Formula, Symmetry, Method, Remark, ΔHf [eV/atom], experiment
GaAl6As7, R3m, PBEsol, doubtful: it includes the strain energy of another functional's geometry, -0.38, -
HfWO4, P4/mmm, BLYP, -, -2.57, -
V3Al2N, "P4132, #213", PET-OMat-S (machine-learned potential), -, -0.64, -
ZrWSi2, "Pmmm, #47", LDA, -, -0.21, -
RbZn2BO3Cl2, "R32, #155", AM05, -, -1.87, -
WVS4, "P-6m2, #187", PBE+D3(BJ), -, -0.98, -
VN, P63mc, LDA, doubtful: it includes the strain energy of another functional's geometry, -1.20, VN (Fm-3m): formation enthalpy = -52 kcal/mol (298 K)
Bi2Sb2Se3Te3, Cm, PBE+D3(BJ), -, -0.18, -
MgAgCdSn, F-43m, revPBE+D3(BJ), -, 0.00, -
Bi2RuFeO6, "R3, #146", PBE, doubtful: it includes the strain energy of another functional's geometry, -1.02, -
BiMnO3, R3, r²SCAN, not the ground state; doubtful: it includes the strain energy of another functional's geometry, -1.65, -
ScTaC2, "P63/mmc, #194", PBE, doubtful: it includes the strain energy of another functional's geometry, -0.66, -
MgTl2As2, R-3m, PBE, -, -0.08, -
Pt7Si4, "Imm2, #44", WC, doubtful: it includes the strain energy of another functional's geometry, -0.56, -
SbScSe2Te, R3m, PBE+D3(BJ), -, -0.82, -
SrCaMn2Bi4, "P4mm, #99", rSCAN, not the ground state; doubtful: it includes the strain energy of another functional's geometry, -0.46, -
ordered Zr0.25Ti0.75Si, "Cmc21, #36", r²SCAN+rVV10, doubtful: it includes the strain energy of another functional's geometry, -0.83, -
Cs2AgLaCl6, "Fm-3m, #225", PET-MAD-S 1.6 (machine-learned potential), -, -2.19, -
YInGa2O6, "R3, #146", MACE-MPA-0 (machine-learned potential), -, -2.30, -
HfTaSiGe, "Pmn21, #31", r²SCAN, doubtful: it includes the strain energy of another functional's geometry, -0.29, -
ordered InCl0.5I0.5, "Amm2, #38", rev-vdW-DF2, -, -0.81, -
magnesium germanium nitride, "P3m1, #156", PBE, -, -0.36, -
Ca2SeSO2, "R3m, #160", PBEsol, -, -1.73, -
potassium hexaiodorhenate, "Fm-3m, #225", SevenNet-l3i5 (machine-learned potential), -, -0.76, -
Ni3Cu3Si2, "R-3m, #166", PBE, -, -0.22, -
BiTaC2, "P63mc, #186", PBE+D3(BJ), -, 0.79, -
GaSnTe2, "P4/mmm, #123", r²SCAN, -, -0.19, -
ZrMo3Se5Te3, "P3m1, #156", rev-vdW-DF2, -, -0.50, -
TaSi2C3, "P3m1, #156", PBE, doubtful: it includes the strain energy of another functional's geometry, 0.55, -
In2Bi, P6/mmm, PET-OMAD-S (machine-learned potential), -, 0.05, -
LaZn, "Pm-3m, #221", LDA, -, -0.27, "formation enthalpy = -60 kJ/mol (give or take 0.053, at 298 K, by solution calorimetry in tin)"
NiAgCo2, "P4mm, #99", SevenNet-0 (machine-learned potential), -, 0.19, -